Simulation summary

With SevenNet-0 (machine-learned potential), we obtain for RuRhAl2 (space group P4/mmm) a volume of 13.6 A^3/atom.
With PBEsol, we obtain for SrAu2As2 (space group P4/nmm) a volume of 21.6 A^3/atom.
With EAM (force field), we obtain for PtAg (space group P-6m2) a volume of 15.5 A^3/atom.
Calculations on HfZrGe2O8 (space group Cm) with MACE-MPA-0 (machine-learned potential) yield a volume of 13.3 A^3/atom.
With CHGNet 0.3.0 (machine-learned potential), we obtain for TiVO4 (space group I-4m2) a volume of 11.6 A^3/atom.
Calculations on ordered InTe0.5Se0.5 (space group Cm) with PET-OMat-S+D3(BJ) (machine-learned potential) yield a volume of 32.3 A^3/atom.
Calculations on FeB-type TiSi with SevenNet-0 (machine-learned potential) yield a volume of 14.9 A^3/atom.
With MACE-MPA-0 (machine-learned potential), we obtain for FeCoB2 (space group Pmc21) a volume of 7.7 A^3/atom.
Measurements on LiCl (Fm-3m) find a volume of 17.00 Å³/atom (diffraction). Calculations on rock-salt LiCl (space group Fm-3m) with SevenNet-0 (machine-learned potential) yield a volume of 16.9 A^3/atom.
With MACE-MPA-0+D3(BJ) (machine-learned potential), we obtain for Si3GeN4O2 (space group P1) a volume of 12.4 A^3/atom.
With MACE-MPA-0 (machine-learned potential), we obtain for TiTaNbC3 (space group Imm2) a volume of 10.9 A^3/atom.
With Stillinger-Weber (force field), we obtain for CdHgZnSe3 (space group P3m1) a volume of 26.0 A^3/atom.
Calculations on Ga4Al2P5N (space group C2) with PBEsol yield a volume of 18.3 A^3/atom.
In experiments on TiO2 (P42/mnm), the volume is 10.41 Å³/atom (diffraction). With MACE-MPA-0 (machine-learned potential), we obtain for pyrite-type TiO2 (space group Pa-3) a volume of 9.8 A^3/atom.
Calculations on NaLiZn3Te4 (space group P-43m) with SevenNet-0 (machine-learned potential) yield a volume of 28.5 A^3/atom.
With LDA, we obtain for Pt7Au (space group Fm-3m) a volume of 15.0 A^3/atom.
Calculations on ordered Zr0.5Ti0.5Si2 (space group Pm) with MACE-MPA-0 (machine-learned potential) yield a volume of 15.5 A^3/atom.
Calculations on ordered Zr0.5Ti0.5Si (space group Pmn2_1) with PET-OMat-S (machine-learned potential) yield a volume of 16.4 A^3/atom.
Calculations on ZrSn3C4 (space group P-43m) with PBE yield a volume of 16.6 A^3/atom.
With PET-OMAD-S (machine-learned potential), we obtain for MgSnN2 (space group R3m) a volume of 14.1 A^3/atom.
With SevenNet-0 (machine-learned potential), we obtain for ordered ZnSe0.25S0.75 (space group Cm) a volume of 21.1 A^3/atom.
In experiments on MgTiO3 (R-3), the volume is 10.25 Å³/atom (diffraction). Calculations on geikielite (MgTiO3) (space group R-3) with r2SCAN yield a volume of 10.2 A^3/atom.
In the lab, Ge2N2O (Cmc21) shows a volume of 13.68 Å³/atom (diffraction). With r2SCAN, we obtain for Ge2N2O (space group Imm2) a volume of 13.8 A^3/atom.
With SevenNet-0 (machine-learned potential), we obtain for HgSnCO (space group R3m) a volume of 17.0 A^3/atom.